Calculated properties

formula, symmetry, case, method, "theoretical direct gap Eg,dir [eV]", measured
SnSSe, P21/m, -, r2SCAN, 1.294, -
Se1 Te8 (100) surface, C2, 11.1 Å thick, HSE06@PBE, 0.991, -
BeCd2SSe2, Imm2, "(010) surface, 12.3 Å film", SCAN, 1.715, -
ordered Cd0.5Zn0.5S0.5Se0.5 (11-20) surface, P3m1, 4.1 Å thick, HSE06@PBE, 3.455, "Cd0.5Zn0.5S0.5Se0.5 (wurtzite, P63mc): band gap = 2.43 eV (film, 300 K, optical transmission)"
galena (PbS), -, -, HSE06, 0.941, "smallest direct gap = 0.41 eV (rocksalt, 300 K)"
orthorhombic GeSe, -, "two-dimensional (2D) nanosheet, 4-layer", WC, 0.822, "GeSe (Pnma): smallest direct gap = 1.52 eV (nanostructure, 4 layers, diffuse reflectance)"
W2SSe2Te, Cm, "sheet, 2 layers", rev-vdW-DF2, 0.768, -
chalcopyrite AgGaS2 (110) surface, I-42d, 10.0 Å thick, HSE06@PBE, 2.827, bulk AgGaS2 (I-42d): band gap = 2.56 eV
La2SSe2, P-6m2, -, HSE06@PBE, 2.424, -
B2NP, R3m, -, HSE06@PBE, 2.372, -
ordered CdSe0.2Te0.8 (010) surface, R3m, 4.6 Å thick, PBEsol, 1.977, "bulk CdSe0.2Te0.8 (alloy, F-43m): band gap = 1.43 eV (photoluminescence)"
wolframite-type InTaO4, -, -, HSE06@PBE, 5.603, -